Calculated properties

| Compound | Space group | Functional | Remark | ΔH<sub>f</sub> [eV/atom] | measured |
|---|---|---|---|---|---|
| ordered In<sub>0.5</sub>Ga<sub>0.5</sub>N | Pmc2<sub>1</sub> | DFT-PBEsol | - | -0.3 | - |
| Ag<sub>2</sub>Rh<sub>2</sub>Ca<sub>3</sub>SrN<sub>2</sub> | Fmmm | r2SCAN+SOC | - | -0.6 | - |
| TiVNi2Si2Ge2 | Fmmm | DFT (r2SCAN) | - | -0.3 | - |
| Ga<sub>4</sub>P<sub>2</sub>SbAs | Pm | DFT (LDA) | - | -0.3 | - |
| beryllium thallium bromide (BeTlBr<sub>3</sub>) | C2/m | PET-MAD-S 1.6 (machine-learned potential) | - | -1.2 | - |
| Sc<sub>3</sub>Ti<sub>3</sub>Zn<sub>7</sub> intermetallic | R3m | MACE-MPA-0 (machine-learned potential) | - | -0.2 | - |
| Al<sub>2</sub>GaRhSc<sub>3</sub>Ge<sub>2</sub> | Amm2 | DFT-PBEsol | - | -0.9 | - |
| GaIn<sub>2</sub>PSb<sub>2</sub> | P3m1 | WC | doubtful: it includes the strain energy of another functional's geometry | -0.1 | - |
| NaIO<sub>3</sub> | Pnma | hybrid DFT (HSE06) | - | -0.8 | formation enthalpy = -481.8 kJ/mol (298.15 K, National Bureau of Standards evaluation of thermochemical measurements) |
| PtSn<sub>2</sub>Se<sub>4</sub>S<sub>2</sub> | C2/m | vdW-DF-cx | doubtful: it includes the strain energy of another functional's geometry | -0.4 | - |
| francium vanadium telluride (FrVTe<sub>2</sub>) | C2/c | DFT-PBEsol | - | -0.5 | - |
| Nb<sub>2</sub>AlCo<sub>5</sub> intermetallic | C222 | MACE-MPA-0 (machine-learned potential) | - | -0.2 | - |
| strontium lanthanum silicide (SrLaSi<sub>4</sub>) | I-4m2 | DFT (LDA) | doubtful: it includes the strain energy of another functional's geometry | -0.6 | - |
| Zr5Ti2N7 | R-3m | SCAN+rVV10 | doubtful: it includes the strain energy of another functional's geometry | -2.0 | - |
| ErPt intermetallic | Pnma | DFT (r2SCAN) | doubtful: it includes the strain energy of another functional's geometry | -1.5 | formation enthalpy = -237 kJ/mol (powder, direct synthesis calorimetry) |
| NbWNi2Ge2 | Pmn21 | hybrid DFT (HSE06) | - | -0.3 | - |